Computed values

PBE gives ScFeTa2O8 [Imm2, #44] (same cell size and shape as ScAlTa2O8) (remark: doubtful) a hole conductivity effective mass (directional harmonic mean) of 0.993 mₑ.
PBEsol predicts that Mg2MnZnO4 [P4mm, #99] (remark: not the ground state; without LO-TO splitting) has an ω_max(Γ) of 547 cm-1.
PBEsol gives Ba2ZrTiO6 [Amm2] (+3% biaxial strain in the (001) plane, other dimensions held) a calculated VBM–CBM gap of 2.8 eV. In the lab, unstrained Ba2ZrTiO6 (alloy, Pm-3m) shows a band gap of 3.3 eV (diffuse reflectance).
r2SCAN+D3(BJ) predicts that demicheleite-(Br) (BiSBr) (+3.6% uniaxial deformation along [010], cell otherwise fixed) has an energy relative to the unstrained structure of 6.651 meV atom⁻¹ and a stress along the uniaxial loading direction (positive for tension) of 2.170 GPa.
PBEsol predicts that PdNiGe2 [P21/m, #11] (under uniaxial strain of -2.25% in the [010] direction) has a first-shell Pd bond distance (max.) of 2.903 Å and an avg. transverse strain εT of 0.970 %.
WC predicts that Ni2AuSn [F-43m, #216] has a mean density of states in a window of roughly ±0.2 eV centred on EF of 0.611 states/eV per atom and an average Fermi velocity of 5.844 10⁵ m/s.
SevenNet-0 (machine-learned potential) gives Sr2HfRuO6 [P4/mbm, #127] a formation energy from the elements of -2.6 eV per atom.
MACE-MPA-0 (machine-learned potential) predicts that Na4MgAu [I422, #97] has a Hill-averaged shear modulus GH of 7.06 GPa, a VRH Young's modulus of 18.46 GPa, a C11 of 19.89 GPa, a C12 of 13.96 GPa, a C13 of 10.10 GPa and a C33 of 39.10 GPa.
PBEsol predicts that MgIr2O4 [Fd-3m, #227] has a lowest zone-center optical phonon frequency (negative if imaginary) of 127.0 cm-1.
PBE0 gives WS3 [Pm-3m, #221] (under biaxial strain of +2.4% in the (111) plane, other dimensions fixed) a calculated VBM–CBM gap of 0.0 eV.
HSE06 predicts that Al3AsSb2 [P3m1] has a calculated VBM–CBM gap of 1.0 eV.
PBEsol gives ordered BaTe0.75Se0.25 [Pm-3m, #221] an ε(0) of 16.